First-principles data

Formula  Space group  System  lab value  Theory  Volume [Å³/atom]
akimotoite (magnesium metasilicate)  R-3, No. 148  -0.75% uniaxial strain along [1-100]  unstrained MgSiO3 (R-3): volume = 8.75 Å³/atom (diffraction)  r2SCAN meta-GGA  9
Cs2HgSnTe4  I-42m, No. 121  -  -  DFT (PBEsol)  38
MgZnO2  Pmc2_1, No. 26  -  -  HSE06 hybrid DFT  12
Ti6N  P-31m, No. 162  -  -  MS-PBEl  16
Sc2NiAs  Amm2  -1% biaxial strain in the (001) plane  -  SCAN+rVV10  17
LiMgTlF4  I4mm, No. 107  -  -  DFT-LDA  14
LiNbOsSi  F-43m, No. 216  -  -  HSE03  14
BaAg2Br8  I422, No. 97  -  -  DFT (PBEsol)  31
Mg5VO6  C2/m  -  -  vdW-DF2  10
Ge5Si3  Cm, No. 8  -2% biaxial strain in the (010) plane  -  DFT-LDA  21
Ga2Al2PAs3  Fmm2, No. 42  -  -  revPBE0+SOC  23
orthorhombic digallium triselenide  Imm2, No. 44  -  Ga2Se3 (Cc): volume = 24.56 Å³/atom (diffraction)  PET-OMAD-S (machine-learned potential)  24
hafnium lead carbide MAX phase  -  +1.5% biaxial strain in the (0001) plane  -  PET-MAD-S 1.6 (machine-learned potential)  18
silicon disulfide (SiS2)  P3_221, No. 154  -  SiS2 (I-42d): volume = 21.34 Å³/atom (diffraction)  HSE06 hybrid DFT  22
In3Al2PSb4  R3m, No. 160  -  -  r2SCAN meta-GGA  31
ScAl2N3  I-4m2, No. 119  -  -  PET-OMat-S (machine-learned potential)  12